* Na2LaYSe4 [P2/m], neutral La interstitial, 32-atom cell: DFT (PBEsol) (remark: doubtful: the moment doesn't fit the electron count, so bands are partly filled on this k-mesh) net spin magnetic moment per cell 0.562 μ_B, largest single-site spin moment (m_max) 0.060 μ_B
* ordered Cs0.75Rb0.25BaAs0.5Sb0.5 [I4mm]: DFT (PBEsol) average volume per atom 47 Å3/atom
* Cu2 Hf1 Pd5 [I4/mmm]: DFT (PBEsol) lowest zone-center optical phonon frequency (negative if imaginary) 109.1 cm-1
* C1 Cr2 Ge2 La1 [P4/mmm]: r2SCAN meta-GGA mean density of states in a window of roughly ±0.4 eV centred on EF 0.521 states/eV per atom, electron spin polarization in an energy window around EF 0.38 %, largest single-site spin moment (m_max) 1.822 μ_B
* Cu2 Sc3 Zn1 [P4/mmm], Pd on the Cu site, 25% Pd doping: AM05 mean density of states in a window of roughly ±0.4 eV centred on EF 0.826 states/eV per atom
* I1 S1 Y1, 2D slab: r2SCAN meta-GGA a-axis lattice constant 4.194 Å, lattice parameter b 5.344 Å, vertical height h between the lowest and highest atoms 6.694 Å
* Ti2BrI5 [Amm2], Cl substituting for I (site 3 of 3), 1 in 20: r²SCAN+D3(BJ) (remark: doubtful) net spin magnetic moment per cell 8 μ_B
* C4 Nb2 Ti3 [C2/m], (001)-oriented surface, t_film = 19.6 Å: N12 mean density of states in a window of roughly ±0.2 eV centred on EF 0.502 states/eV per atom
* SrIn5 [P6/mmm], (10-10) surface, 9.0 Å film: r²SCAN+SOC surface energy σ 0.6 J/m²
* Co3 Si1, film with its surfaces parallel to the (100) planes, thickness ~8 Å, Fe replacing the outermost Co atoms: HSE06 hybrid DFT (remark: doubtful: the cells may differ in a second way, such as a distortion that only some of them made, so their differences needn't come from the stated change) net magnetic moment μ 1.7 μB per atom
* Tl2Pb2Se3 [C2/m]: DFT (PBEsol) polycrystalline shear modulus in the Voigt-Reuss-Hill approximation 13.48 GPa, Young's modulus (Voigt–Reuss–Hill average) 34.37 GPa, Poisson's ratio from the Hill-averaged bulk and shear moduli 0.275, longitudinal sound velocity vl (polycrystalline) 2.263 km/s, polycrystalline transverse sound velocity 1.261 km/s
* magnesium carbonate (MgCO3) [P321], neutral Mg vacancy defect (site 1 of 2), 45-atom cell, chemical potentials of the pure elements: DFT-LDA (remark: doubtful: it includes the strain energy of another functional's geometry) defect formation enthalpy ΔHf 9.3 eV
* ordered In2.5Al0.5N2P [P3m1]: DFT (PBEsol) elastic tensor component C33 199.0 GPa, elastic tensor component C44 28.49 GPa, Poisson's ratio from the Hill-averaged bulk and shear moduli 0.349, empirically estimated Vickers hardness 5.235 GPa
* wurtzite zinc telluride, Mg on the Zn site, 1-in-18 replacement: TASK calculated width of the largest electronic gap close to EF 2.583 eV, calculated E_gap (HOMO-LUMO) 2.583 eV [experiment: ZnTe (P63mc): band gap = 2.3 eV (nanostructure, micro-photoluminescence of single nanowires at room temperature)]
* SrCa2In2Ge [Cmcm], (010) surface, 17.5 Å film: r2SCAN meta-GGA average nearest-neighbor distance ⟨dNN⟩ 3.035 Å, film thickness measured between the outermost atomic centers 15.51 Å, shortest interatomic distance 2.824 Å
* As2 Ba1 Ni1 V1 [I-4m2]: PBEsol+DMFT long-time d-shell moment in the paramagnet (maximum over sites) 1.058 μ_B, largest equal-time local magnetic moment of any d shell 2.143 μ_B, quasiparticle mass enhancement 1/Z 2.068